Computed values

W2Ru3Ni [Cm]
functional: r²SCAN+rVV10
mean density of states in a window of roughly ±0.2 eV centred on E<sub>F</sub>: 0.996 states/eV per atom

Cs1 F6 K1 Sn1 [P312]
functional: SevenNet-l3i5 (machine-learned potential)
bulk elastic modulus: 16 GPa

Cd1 N2 Zr1 [I4<sub>1</sub>/amd], +1.5% uniaxial strain along [001]
functional: HSE06
lattice parameter a: 4.525 Å
length of lattice vector c: 10.14 Å
ρ: 7.412 g/cc
mean nearest-neighbor separation: 2.233 Å
minimum first-shell distance around N: 2.216 Å
longest N–neighbour distance in the first coordination sphere: 2.285 Å

As1 Cs2 F6 Rb1 [Fm-3m], +2.4% biaxial strain in the (110) plane
functional: PBEsol
strain energy per atom: 2.712 meV/atom
avg. in-plane stress (+ = tension): 0.812 GPa

In1 Mn1 Zr2 [P4/mmm]
functional: r2SCAN
ρ: 7.647 g/cc
mean nearest-neighbor separation: 2.847 Å
lattice parameter a: 3.252 Å
length of lattice vector c: 7.230 Å
mean distance between the zirconium site and the 13 closest atoms: 3.041 Å

AgMnTiTe4 [Imma]
functional: HISS
magnetization M: 0.00 μB per atom

S2 Sc2 Se1 [R-3m]
functional: rev-vdW-DF2
bulk elastic modulus: 37 GPa

Ag1 Ir2 Ru4 [Imm2], at 4 GPa
functional: r2SCAN
mean atomic volume: 14.1 Å³/atom

Cd1 Na2 Sb2 Sr1 [P-4m2]
functional: PET-OMAD-S (machine-learned potential)
bulk elastic modulus: 23 GPa

Al2 B1 N4 Y1 [P2/m]
functional: HSE06
ρ: 4.551 g/cc
mean nearest-neighbor separation: 1.916 Å
lattice parameter a: 5.296 Å
b-axis length: 2.831 Å
length of lattice vector c: 5.584 Å
lattice parameter β (conventional cell): 113.9 deg

Au1 Cu2 In8 Ni1 [I4/mmm]
functional: HSE06
lowest zone-centre optic mode frequency (negative when imaginary): 65.59 cm-1

Co4 Cr3 Fe1 [I4/mmm], +3% biaxial strain in the (001) plane, other dimensions held
functional: PBEsol
remark: doubtful
mean nearest-neighbor separation: 2.483 Å
minimum first-shell distance around Cr: 2.483 Å
longest Cr–neighbour distance in the first coordination sphere: 2.520 Å

ordered HfSe<sub>0.75</sub>S<sub>0.25</sub> [C2]
functional: LDA
computed band-gap energy: 0.00 eV

Al2 Mn1 O6 Ti1 [R3], -0.5% biaxial strain in the (0001) plane
functional: r²SCAN+rVV10
remark: not the ground state
maximum atom-resolved spin moment: 4.193 μ_B
strain energy per atom: 0.748 meV/atom
avg. in-plane stress (+ = tension): -2.552 GPa

Cu2 Mo1 [I4/mmm]
functional: HSE06
bulk elastic modulus: 181 GPa

C3 Hf1 Nb1 Ta2 [R3m]
functional: BEEF-vdW
remark: doubtful: it includes the strain energy of another functional's geometry
E<sub>form</sub>: -0.59 eV per atom

ordered CdSe<sub>0.2</sub>Te<sub>0.8</sub> [I-4]
functional: WC
computed band-gap energy: 0.55 eV
experiment: CdSe0.2Te0.8 (alloy, F-43m): band gap = 1.43 eV (photoluminescence)

C4 Nb4 Ti1 [I4/m]
functional: r2SCAN
E<sub>form</sub>: -0.79 eV per atom

C<sub>17</sub>H<sub>10</sub>FN<sub>3</sub>O<sub>2</sub> [P-1], at 1.5 GPa
functional: PET-OMat-S+D3(BJ) (machine-learned potential)
remark: without LO-TO splitting
highest Γ-point phonon frequency: 3252 cm-1

Br1 Cl3 Sn1 [Pmn2<sub>1</sub>], at 1 GPa
functional: PBEsol+D3(BJ)
hole eff. mass (directional harmonic avg.): 1.874 m0

Hg2 Pb1 S6 Zn3 [P1], on the lattice of Zn3CdHg2S6
functional: MACE-MPA-0 (machine-learned potential)
bulk elastic modulus: 67 GPa

In1 Y1 Zn1 [C2/m]
functional: vdW-DF3-opt1
mean density of states in a window of roughly ±0.2 eV centred on E<sub>F</sub>: 0.706 states/eV per atom

barium nickelate [P6<sub>3</sub>mc]
functional: HISS
remark: doubtful
computed band-gap energy: 4.00 eV

Ba1 Ir1 Rh1 Sn2 [I-4m2], +1.2% biaxial strain in the (100) plane
functional: r2SCAN
mean atomic volume: 24.6 Å³/atom